Calculated properties

With HSE06, we obtain for LiHSe [Cc] (remark: without LO-TO splitting) a highest Γ-point phonon frequency of 2390 cm⁻¹.
Calculations on NaRhGa [P4/nmm] with PBEsol yield a density of states within about 0.2 eV of the Fermi energy of 0.347 states/eV per atom, a Hill shear modulus of 16.69 GPa, a Young's modulus (Voigt–Reuss–Hill average) of 43.42 GPa, an elastic constant C11 of 112.3 GPa, an elastic constant C12 of 21.18 GPa and an elastic constant C13 of 14.40 GPa.
With r²SCAN, we obtain for TiBC [P63/mmc] a V/N of 8.1 Å³ per atom.
Calculations on TiAgZnCd [P4mm] with r²SCAN yield a bulk resistivity at room temperature of 19.5 μΩ cm.
Calculations on Cs2OsO2F4 [C2/m] with SevenNet-l3i5 (machine-learned potential) yield an E_f of -2.07 eV/atom.
With r²SCAN, we obtain for Ba3Lu4O9 [R3] (-2.4% biaxial strain in the (10-10) plane) a lowest optical-branch frequency at the BZ center (negative for an imaginary mode) of 47.43 cm⁻¹, a mean high-frequency relative permittivity of 4.062 and a directionally averaged long-wavelength refractive index of 2.015.
Calculations on VNi5 [Cmmm] with PBEsol+DMFT yield a highest long-lived on-site d-electron moment in the paramagnetic (PM) phase of 0.201 μ_B, a largest instantaneous d-shell moment m_inst of 1.893 μ_B and a quasi-particle mass in units of the bare band mass of 1.529.
With GW (G₀W₀@r2SCAN), we obtain for hexagonal BN a computed direct gap Eg,dir of 6.590 eV. As measured, BN (hexagonal (h-BN), P63/mmc) has a smallest direct gap of 6.45 eV (film, doped, 300 K, photocurrent excitation spectroscopy).
With r²SCAN, we obtain for NiAu4Ag [P4/mmm] a lowest optical-branch frequency at the BZ center (negative for an imaginary mode) of 45.93 cm⁻¹.
Calculations on Mn2F3I [Cm] with r2SCAN+rVV10 (remark: not the ground state) yield an E_f of -2.21 eV/atom.
With LDA, we obtain for Tl2MnSnTe4 [I-42m] a net magnetization of 0.00 μB per atom.
With HISS, we obtain for IrTeS2 [C2/m] a density of states within about 0.4 eV of the Fermi energy of 0.220 states/eV per atom.
Calculations on BP [Fm-3m] with LDA yield a density of states within about 0.2 eV of the Fermi energy of 0.378 states/eV per atom, an average vF of 10.66 10⁵ m/s and a total energy per atom referenced to the zinc-blende (B3) structure of 1022 meV atom⁻¹.
Calculations on Sr2HfZrP4 [P2/m] with MACE-MPA-0 (machine-learned potential) yield a bulk elastic modulus of 80 GPa.
With HSE06, we obtain for La6Cu2SiGeSe14 [P3] (-3.6% uniaxial strain along [1-100]) a V/N of 25.3 Å³ per atom.
With B1WC, we obtain for kesterite-type Cu2ZnGeSe4 a V/N of 21.3 Å³ per atom. In experiments on Cu2ZnGeSe4 (I-42m), the volume is 21.73 Å³/atom (diffraction).
With r2SCAN-L, we obtain for RbAgPtF6 [P312] an E_f of -1.81 eV/atom.
With PBEsol, we obtain for ordered GaP0.6As0.4 [Imm2] (on the lattice of Al5P3As2) a computed direct gap Eg,dir of 1.076 eV. In the lab, GaP0.6As0.4 (alloy, F-43m) shows a smallest direct gap of 2.16 eV (polycrystal, 1e+17 carriers per cm³, 300 K, electroreflectance).
With HSE06, we obtain for Ca2ScBiO6 [R-3] (remark: without LO-TO splitting) a highest Γ-point phonon frequency of 714 cm⁻¹.
Calculations on Sr3Fe2O5 [Immm] (at 4 GPa) with r²SCAN yield a lattice parameter along the a axis of 3.478 Å, a unit-cell edge length b of 3.885 Å, a cell length c of 20.42 Å, a mass per unit volume of 5.473 g/cc, a mean nearest-neighbour distance of 2.122 Å and a minimum distance from Fe to its nearest neighbors of 1.942 Å. When Sr3Fe2O5 (Immm) is measured, a = 3.517, b = 3.954, c = 20.917 Å (synchrotron powder X-ray diffraction, on the paper's own axes).
With r²SCAN, we obtain for ordered CaSe0.75Te0.25 [I4/mmm] a computed direct gap Eg,dir of 2.331 eV.
With HSE06, we obtain for KY2FeO6 [R-3] a maximum local spin moment of 2.858 μ_B.
Calculations on Al5P3NSb [R3m] with PBEsol yield a lowest optical-branch frequency at the BZ center (negative for an imaginary mode) of 44.53 cm⁻¹.
Calculations on LaZn5P [P4/mmm] (on the lattice of LaPd5P) with PBEsol yield a density of states within about 0.2 eV of the Fermi energy of 0.586 states/eV per atom.
Calculations on TiGe [P63/mmc] with PBEsol (remark: without LO-TO splitting) yield a highest Γ-point phonon frequency of 320 cm⁻¹.
With PBEsol, we obtain for Ti3Cu4 [I4/mmm] (+0.5% uniaxial strain along [001]) a computed band gap of 0.00 eV.
With HSE06, we obtain for SrZrAu2 [P4/mmm] a lowest optical-branch frequency at the BZ center (negative for an imaginary mode) of 64.31 cm⁻¹.
With PBEsol, we obtain for BaScCuTe3 [Cmcm] a lowest optical-branch frequency at the BZ center (negative for an imaginary mode) of 40.44 cm⁻¹.
Calculations on Mo3Al5 [Fmm2] with r²SCAN yield an E_f of -0.17 eV/atom.
Calculations on InSb3P2As2 [Cm] (on the lattice of InGa3P2As2) with HSE06 yield a density of states within about 0.2 eV of the Fermi energy of 0.231 states/eV per atom.
Calculations on CuRuCo4Ni4 [P2/m] with PBEsol yield an excess enthalpy over a mechanical mixture of R-3m RuCo2Ni2 and R-3m CuCo2Ni2 of 22.35 meV atom⁻¹, a Poisson's ratio (Hill) of 0.299, a vL (polycrystal) of 6.266 km/s, a polycrystalline transverse sound velocity of 3.355 km/s and a Debye temperature from elastic constants of 503.9 K.
Calculations on Sr3CdIn2 [P4/mmm] with HSE06 yield a density of states within about 0.2 eV of the Fermi energy of 0.448 states/eV per atom.